Simulation summary

compound & space group & system & functional & calculated E$_{gap}$ [eV] & experiment \\
\hline
ordered SnS$_{0.25}$Te$_{0.75}$ & C2/m, no. 12 & fixed Pb$_{4}$STe$_{3}$ cell & DFT-PBEsol & 0.0 & - \\
B20 AlPd & - & +2% biaxial strain parallel to (001) & HSEsol & 0.0 & - \\
PtMoNb$_{2}$ & Immm, no. 71 & - & DFT-HSE06 & 0.0 & - \\
SnGa$_{2}$ZnAs$_{4}$ & I$\bar{4}$2m, no. 121 & - & DFT-HSE06 & 0.9 & - \\
V$_{2}$Ca$_{2}$O$_{7}$ & P$\bar{1}$, no. 2 & - & DFT-HSE06 & 4.6 & band gap 2.67 eV (powder, UV-visible absorption edge) \\
ordered Ba$_{0.75}$Sr$_{0.25}$Mg & Im$\bar{3}$m, no. 229 & - & HSEsol & 0.0 & - \\
Ge$_{5}$Sn & P3m1, no. 156 & - & DFT-PBEsol & 0.0 & - \\
W$_{3}$Nb$_{2}$ & R$\bar{3}$m, no. 166 & - & DFT-HSE06 & 0.0 & - \\
Pt$_{2}$FeMg & P4/mmm, no. 123 & +1% biaxial strain parallel to (001) & DFT (LDA) & 0.0 & - \\
InNiPtSc & I$\bar{4}$m2, no. 119 & - & r²SCAN+rVV10 & 0.0 & - \\
wurtzite-stannite Cu$_{2}$MgSiSe$_{4}$ & - & shear strain of +2.25% between the [010] and [100] directions & B3LYP & 2.5 & - \\
Mg$_{4}$HgS$_{2}$Te$_{3}$ & R3m, no. 160 & - & MS0 & 0.8 & - \\